Computed values

rhombohedral InGa₆P₃As₄ [R3m], +3% equibiaxial strain in (0001), other strain components zero by PBEsol => calculated direct band gap 0.291 eV
Cd3Zn2Se4Te [R3m] by r2SCAN => formation energy per atom -0.70 eV/atom
cubic CaPd₅ [F-43m], cell parameters taken from SrPd₅ by r2SCAN => mean density of states in a window of roughly ±0.2 eV centred on EF 0.686 states/eV per atom
ZnS [P63mc], at 10 GPa by HSE06 => cell volume per atom 17.9 A^3/atom [measured: ZnS (8-layer polytype, P63mc) at ambient pressure: volume = 19.71 Å³/atom (diffraction)]
magnesium aluminum oxide spinel [Fd-3m], under biaxial strain of -1.5% in the (110) plane by PBEsol => cell volume per atom 9.3 A^3/atom [measured: unstrained MgAl2O4 (Fd-3m): volume = 9.87 Å³/atom (diffraction)]
orthorhombic CuAlSnSe₄ [Imma] by PBEsol => strong-absorption onset (α = 10 μm⁻¹) 1.323 eV, R at 589 nm 33.34 %, real refractive index (589 nm) 3.592, absorption index k at 589 nm 0.684, real refractive index (193 nm) 1.796, absorption index k at 193 nm 2.223
triclinic Hf₂CoNiSi₂Ge₂ [P1], ordered P1 structure with 38% unlike-atom pairs by optPBE-vdW (remark: doubtful: it includes the strain energy of another functional's geometry) => formation energy per atom -0.41 eV/atom
cubic Li₂PtH₆ (lithium hexahydridoplatinate(IV)) [Fm-3m], +1% [110] uniaxial strain by HSE06 => mass density 4.800 g/cm^3, mean NN distance 1.790 angstrom, minimum first-shell distance around H 1.630 angstrom, distance from hydrogen to the furthest atom in its first coordination sphere 1.630 angstrom, strain averaged over the two transverse directions -0.187 %